Simulation summary

Ag3Bi2SbO6 in P-3m1 by DFT-PBE → volume 15.6 Å^3/atom
Mo2S3Se in P3m1 by PBE+D3(BJ) → CBM effective mass 0.57 m₀
ordered Ge<sub>0.25</sub>Si<sub>0.75</sub> in P3m1 by DFT (LDA) (remark: without LO-TO splitting) → highest Γ-point phonon frequency 495 cm^-1; vs experiment: Ge0.25Si0.75 (diamond-type random alloy, Fd-3m): highest zone-centre phonon 502 cm⁻¹ (film, 300 K, Raman scattering)
HfMoZrWO8 in P2 by CHGNet 0.3.0 (machine-learned potential) → volume 14.2 Å^3/atom
Fe3Ni3O8 in Imm2, -1.6% uniaxial strain along [001] by DFT-PBEsol (remark: doubtful) → computed bandgap energy 0.00 eV
SrAl<sub>2</sub>NbO<sub>6</sub> in P-3m1 by MACE-MPA-0 (machine-learned potential) → bulk modulus 143 GPa
NiAs-type MnSe in P6<sub>3</sub>/mmc, +1% strain applied along the [1-100] axis by DFT (LDA) → lowest optical-branch frequency at the BZ center (negative for an imaginary mode) 106.4 cm^-1
ordered GeS<sub>0.5</sub>Se<sub>0.25</sub>Te<sub>0.25</sub> in Pm, (001) biaxial strain, ε = +1% by GLLB-SC → direction-averaged hole mass m<sub>h</sub> (harmonic mean) 0.824 m₀
Sr<sub>3</sub>Zr<sub>3</sub>In<sub>2</sub>N<sub>2</sub> in P-4m2, (001) biaxial strain, ε = +2.4% by DFT-PBEsol → lattice parameter a 4.889 Å, cell parameter along the c axis 9.439 Å, crystallographic density D<sub>x</sub> 5.845 g cm⁻³, mean nearest-neighbor separation 2.539 Å, d<sub>min</sub>(In–first shell) 3.235 Å, maximum first-shell In–neighbour separation r<sub>max</sub> 3.569 Å
ordered Hf<sub>0.5</sub>Ti<sub>0.5</sub>Si<sub>2</sub> in Amm2, +1.5% strain applied along the [100] axis by DFT-PBEsol → average DOS within approximately ±0.2 eV of the Fermi level 0.238 states/eV per atom, E<sub>strain</sub> 2.438 meV/atom, uniaxial normal stress (compression negative) 3.740 GPa
Ni<sub>3</sub>Au<sub>3</sub>Sn<sub>2</sub> in R-3m, (10-10) biaxial strain, ε = +3% by r2SCAN+rVV10 → average DOS within approximately ±0.2 eV of the Fermi level 0.435 states/eV per atom
InGaN2 in P63mc, at 6 GPa by DFT-PBEsol → volume change -3.639 %
AgAlO2 in P63/mmc, +1.5% biaxial strain in the (0001) plane by CHGNet 0.3.0 (machine-learned potential) → E<sub>strain</sub> 4.137 meV/atom, average of the two in-plane principal stresses (tension taken as positive) 3.955 GPa
ordered PbS<sub>0.5</sub>Se<sub>0.5</sub> in P4/mmm, (110) biaxial strain, ε = -2.4% by PET-OMat-S (machine-learned potential) → volume 27.4 Å^3/atom
CuIn<sub>2</sub> in Immm by DFT (LDA) (remark: doubtful: it relaxed to a cell whose proportions differ from the given one's by over 8%) → volume 19.1 Å^3/atom
Na<sub>3</sub>ClI<sub>2</sub> in P-3m1, (0001) biaxial strain, ε = -1.5% by DFT-PBE → strain perpendicular to the (0001) plane 1.280 %
ordered Ga<sub>0.25</sub>Al<sub>0.75</sub>P<sub>0.5</sub>As<sub>0.5</sub> in P3m1 by DFT-PBEsol → static k value 11.8
magnetite (Fe<sub>3</sub>O<sub>4</sub>) by DFT-PBEsol → lattice parameter a 8.267 Å, crystallographic density D<sub>x</sub> 5.445 g cm⁻³, mean nearest-neighbor separation 1.905 Å; vs experiment: a = 8.394 Å (inverse spinel), density 5.2 g/cm³ (magnetite, synthetic)
ordered Cd<sub>0.25</sub>Zn<sub>0.75</sub>O in P-4m2 by PBEsol+U → computed minimum direct band gap 0.429 eV; vs experiment: Cd0.25Zn0.75O (alloy, P63mc): band gap 2.46 eV (film, near-band-edge luminescence)
PtCu<sub>6</sub> in R-3m, (0001) biaxial strain, ε = -3% by DFT-r2SCAN (remark: doubtful: two programs disagree under PBEsol) → E<sub>strain</sub> 26.42 meV/atom
LuSmTe<sub>2</sub> in R-3m by DFT-PBEsol → magnetization M 1.52 Bohr magnetons per atom
La<sub>3</sub>Si<sub>2</sub> in P4/mbm, -1.5% biaxial (110) strain at constant perpendicular cell length by RPBE → average DOS within approximately ±0.2 eV of the Fermi level 1.081 states/eV per atom
ordered In<sub>0.5</sub>Ga<sub>0.25</sub>Al<sub>0.25</sub>P in Cm by DFT-r2SCAN (remark: without LO-TO splitting) → highest Γ-point phonon frequency 428 cm^-1
Li<sub>3</sub>Ag in I4/mmm by PW91 (remark: doubtful) → mean Fermi speed 7.601 10⁵ m/s